| compound | space group | case | method | remark | result | lab value |
|---|---|---|---|---|---|---|
| Be1 S4 Zn3 | I-42m, no. 121 | - | r2SCAN meta-GGA | without LO-TO splitting | highest optical phonon frequency at Γ 515 1/cm | - |
| Co1 La1 O6 Po1 | P312, no. 149 | +4.5% biaxial strain in the (0001) plane | r2SCAN meta-GGA | without LO-TO splitting | highest optical phonon frequency at Γ 634 1/cm | - |
| Al1 Co3 Mn2 | Cmmm, no. 65 | +1.5% biaxial strain in the (100) plane | r2SCAN meta-GGA | - | D(E) averaged from about 0.2 eV below to about 0.2 eV above E<sub>F</sub> 0.469 states/eV per atom; spin polarization near E<sub>F</sub> 46.50 %; largest single-site spin moment (m<sub>max</sub>) 3.058 Bohr magnetons; E(ε) − E(0) 6.679 meV per atom; mean in-plane normal stress in the tension-positive convention 5.968 GPa | - |
| Ba1 Pt1 Se1 | P6<sub>3</sub>/mmc, no. 194 | - | GGA-PBEsol | - | calculated band-gap energy 0.00 eV | - |
| B4 P3 Sb1 | P3m1, no. 156 | +1% uniaxial strain along [1-100] | GGA-PBEsol | - | volume 13.1 Å^3/atom | - |
| Ag1 Sb1 Sn1 | F-43m, no. 216 | - | GGA-PBEsol | - | volume 25.4 Å^3/atom | - |
| Cl2 Ga1 I1 | C2/m, no. 12 | at 4.5 GPa | DFT-LDA | without LO-TO splitting | highest optical phonon frequency at Γ 427 1/cm | - |
| C2 Nb3 P2 Zr1 | P3m1, no. 156 | on the lattice of TiNb3C2P2 | PET-MAD-S 1.6 (machine-learned potential) | - | frequency of the lowest Γ-point optical mode (negative values denote imaginary frequencies) 123.2 1/cm | - |
| L12 TiIr<sub>3</sub> | - | at 20 GPa | CHGNet 0.3.0 (machine-learned potential) | - | volume 13.8 Å^3/atom | TiIr3 (Pm-3m) at ambient pressure: volume 14.36 Å³/atom (diffraction) |
| ordered IrAsSe<sub>0.75</sub>S<sub>0.25</sub> | R3, no. 146 | - | WC | - | calculated band-gap energy 1.34 eV | - |
| Ba2CdWO6 | I4/m | at 2 GPa | r2SCAN meta-GGA | - | volume 14.4 Å^3/atom | - |
| AuPSeS | P1 | - | r²SCAN+D3(BJ) | - | mass density 6.035 g/cc; mean nearest-neighbour distance 2.167 Å; lattice parameter a 6.162 Å; unit cell dimension b 6.334 Å; lattice constant c 6.353 Å; ⟨d<sub>NN</sub>⟩ for S 2.081 Å | - |
| C3 Si2 | I4<sub>1</sub>/amd, no. 141 | - | GGA-PBEsol | - | volume 9.2 Å^3/atom | - |
| C | Fd-3m | +1.12% shear strain between [001] and [110] | G0W0+BSE | - | BSE refractive index at 589 nm 2.459 | unstrained C (diamond cubic, Fd-3m): refractive index 2.382 (single crystal, at 1650 nm, spectroscopic ellipsometry) |
| Hf1 Ir1 Ru1 Tl1 | F-43m, no. 216 | - | PET-OMAD-S (machine-learned potential) | - | frequency of the lowest Γ-point optical mode (negative values denote imaginary frequencies) 136.3 1/cm | - |
| Al1 Cd1 Ir4 Si2 Sr4 | I4mm, no. 107 | - | PET-OMat-S (machine-learned potential) | - | volume 24.2 Å^3/atom | - |
| Bi3 Ga2 In4 P3 | Pmm2, no. 25 | - | GGA-PBEsol | - | D(E) averaged from about 0.4 eV below to about 0.4 eV above E<sub>F</sub> 0.135 states/eV per atom; Voigt–Reuss–Hill shear modulus 18.87 GPa; Hill-averaged Young's modulus 50.36 GPa; Poisson's ratio ν<sub>H</sub> in the Hill approximation 0.334; v<sub>L</sub> (polycrystal) 3.479 km s⁻¹; transverse wave speed c<sub>T</sub> in a polycrystalline solid 1.736 km s⁻¹ | - |
| vanadium(IV) selenide | R3m, no. 160 | - | HSE06+D3(BJ) | - | frequency of the lowest Γ-point optical mode (negative values denote imaginary frequencies) 143.9 1/cm | - |
| Sc2HfMn | P4/mmm | - | MACE-MPA-0 (machine-learned potential) | - | compression modulus 49 GPa | - |
| Ge1 Ni1 Pd1 | P4/nmm, no. 129 | +1% uniaxial strain along [001] | SevenNet-l3i5 (machine-learned potential) | - | volume 13.9 Å^3/atom | - |
| Ru1 Ti5 | Cmmm, no. 65 | +3% uniaxial strain along [100] | r2SCAN meta-GGA | - | frequency of the lowest Γ-point optical mode (negative values denote imaginary frequencies) 105.8 1/cm | - |
| In1 Mn1 Sn1 | P4/nmm, no. 129 | - | TM | - | magnetic moment 1.12 μB/atom | - |
| Ag1 Au1 Zr1 | I4mm, no. 107 | - | GGA-PBEsol | - | ΔE<sub>f</sub> -0.39 eV/atom | - |
| Cu1 Ir1 Ni1 | P3m1, no. 156 | - | MVS | - | magnetic moment 0.48 μB/atom | - |
| Ag1 I5 Na4 | Immm, no. 71 | - | PET-MAD-S 1.6 (machine-learned potential) | - | volume 32.0 Å^3/atom | - |
| Au1 Cu1 F4 | C2/m, no. 12 | - | HSE03 | - | largest single-site spin moment (m<sub>max</sub>) 0.794 Bohr magnetons | - |
| Hf1 N2 Nb1 | P-3m1, no. 164 | 2 + 2 superlattice | GGA-PBEsol | - | D(E) averaged from about 0.4 eV below to about 0.4 eV above E<sub>F</sub> 0.277 states/eV per atom; Voigt–Reuss–Hill shear modulus 172.5 GPa; Hill-averaged Young's modulus 435.8 GPa; Poisson's ratio ν<sub>H</sub> in the Hill approximation 0.263; v<sub>L</sub> (polycrystal) 6.864 km s⁻¹; transverse wave speed c<sub>T</sub> in a polycrystalline solid 3.891 km s⁻¹ | - |
| Al3 Au4 | I4/mmm, no. 139 | +5.4% shear strain between [110] and [001] | r2SCAN meta-GGA | without LO-TO splitting | highest optical phonon frequency at Γ 349 1/cm | - |
| L12-ordered CoPt<sub>3</sub> | - | -3% biaxial strain in the (001) plane | PBEsol+DMFT | - | largest lasting magnetic moment of any d shell in the paramagnetic regime 1.662 Bohr magnetons; largest unscreened (instantaneous) d-shell local moment 1.932 Bohr magnetons; effective mass enhancement 3.318 | - |
| Mg2 S1 Se2 Te3 Zn4 | Pm, no. 6 | - | GGA-PBEsol | doubtful | mean clamped-ion dielectric constant 7.119; direction-averaged n(0) 2.668 | - |
| Mg3Zn2 | Immm | - | GGA-PBEsol | doubtful: it relaxed to a cell whose proportions differ from the given one's by over 8% | volume 18.9 Å^3/atom | - |
| niobium disilicide | Cmcm, no. 63 | +2.4% biaxial strain in the (001) plane | r2SCAN meta-GGA | - | D(E) averaged from about 0.2 eV below to about 0.2 eV above E<sub>F</sub> 0.398 states/eV per atom; E(ε) − E(0) 15.12 meV per atom; mean in-plane normal stress in the tension-positive convention 6.449 GPa | - |